First-principles data

crystal	symmetry	case	measured	theory	remark	result
Cs$_{2}$AgF$_{4}$	No. 139	(100) facet, 11.1 Å thick film	-	LDA	-	work function 5.05 eV
InAlBP$_{3}$	No. 44	(010) facet, 9.2 Å thick film	-	r²SCAN	-	surface energy 0.78 J/m2
RhPt	No. 129	(100) facet, 10.9 Å thick film	-	r²SCAN	-	mean distance to the nearest neighbour 2.623 Å; distance between the film's outermost nuclei 9.300 Å; shortest distance between two atoms 2.574 Å
Hf6Zr2Mn	P-62m	neutral Hf-on-Zr antisite, 27-atom cell	-	HSE06	-	density of states within about 0.4 eV of the Fermi level 0.889 states/eV per atom
Hf$_{5}$RuRh$_{4}$	No. 123	(110) facet, 7.0 Å thick film	-	PET-MAD-S 1.6 (machine-learned potential)	-	surface energy 1.88 J/m2
chalcopyrite MgSiAs2	I-42d	Cl substituting for As, 5% Cl	undoped MgSiAs2 (I-42d): optical gap 1.83 eV (at an unstated temperature)	HSE06	-	calculated widest gap near the Fermi level 1.564 eV; calculated gap between filled and empty levels 1.564 eV
pyrite-type SnO$_{2}$	No. 205	-	-	HSE06	-	lattice constant a 5.087 Å
AuAg$_{5}$	No. 189	(10$\bar{1}$0) facet, 4.3 Å thick film	-	HSE06	doubtful	work function 4.37 eV
fergusonite GdNbO$_{4}$	-	(110) facet, 4.8 Å thick film	-	PBEsol	-	mean distance to the nearest neighbour 1.931 Å; distance between the film's outermost nuclei 4.089 Å; shortest distance between two atoms 1.814 Å
Ga$_{8}$PAs$_{6}$Sb	No. 6	-	-	TASK	-	calculated widest gap near the Fermi level 1.018 eV; calculated gap between filled and empty levels 1.018 eV
Gd$_{6}$MoO$_{12}$	No. 148	nitrogen atom occupying an oxygen lattice site (next to 4 Gd), 4.17% N doping	-	PBEsol	doubtful	net spin moment of the cell 83 μB; largest spin moment on one atom 6.833 μB
TiSi$_{3}$O$_{8}$	No. 47	neutral oxygen vacancy (site 2 of 4), 36-atom host supercell	-	r²SCAN	-	mean outward shift of the defect site's first shell of neighbours -0.029 Å; largest shift of a host atom 0.126 Å
rock-salt ScAs	Fm-3m	(001) surface, 8.1 Å film	-	PBEsol	-	density of states within about 0.2 eV of the Fermi level 0.143 states/eV per atom
LaScNi$_{2}$Ga$_{2}$	No. 164	(10$\bar{1}$0) facet, 3.7 Å thick film	-	PBEsol+DMFT	-	largest lasting moment of a d shell in the paramagnet 0.046 μB; largest instantaneous moment of a d shell 0.993 μB; mass enhancement of the quasiparticles 1.085
MgTi$_{2}$Ir$_{2}$	-	film, in (101) orientation,, thickness t ≈ 11 Å (ordered-cell indices), Rh substitution at the outermost Ir sites	-	PBEsol	-	mean distance to the nearest neighbour 2.562 Å; height between the outermost atoms 9.954 Å; distance from a replaced site to the nearest atom of the rest of the film 2.357 Å
HfTiNbSi$_{6}$	No. 8	neutral silicon vacancy (next to 4 Hf, 1 Nb and 4 Si), 36-atom host supercell	-	HSE03	-	density of states within about 0.4 eV of the Fermi level 0.517 states/eV per atom
WCo$_{3}$Al$_{2}$	No. 123	(110) facet, 5.8 Å thick film	-	optPBE-vdW	-	work function 4.87 eV
Cd4HgZn3Se8	P3m1	neutral Cd vacancy (site 4 of 4), 48-atom cell	-	r2SCAN+D4	doubtful	net spin moment of the cell 0.167 μB; largest spin moment on one atom 0.037 μB
Ti4CuAg5	Amm2	-	-	r2SCAN+D3(BJ)-ATM	-	density of states within about 0.4 eV of the Fermi level 0.645 states/eV per atom; spin polarisation near the Fermi level 9.52 %; largest spin moment on one atom 0.891 μB
Sc$_{4}$Mn$_{4}$Si$_{3}$Ge	No. 6	-	-	HSE06	-	volume 17.7 Å³/atom
Hf$_{3}$Ti$_{2}$S$_{4}$Se$_{6}$	-	neutral titanium vacancy (next to 4 S and 2 Se) in a sheet, 30-atom host supercell	-	TASK	doubtful: the cell, or its vacuum, may be too small for this result	work function 6.44 eV
rock-salt SnSe	Fm-3m	-	volume 27.27 Å³/atom (diffraction)	optB88-vdW	-	volume 28.8 Å³/atom
Mg$_{5}$CdS$_{6}$	No. 12	(010) facet, 11.1 Å thick film	-	HSE06	-	ionization energy 5.58 eV
Cu$_{6}$ZnO$_{8}$	No. 225	manganese atom occupying a zinc lattice site, 1 out of 4	-	PBEsol	-	density of states within about 0.4 eV of the Fermi level 0.434 states/eV per atom; spin polarisation near the Fermi level -0.55 %; largest spin moment on one atom 3.151 μB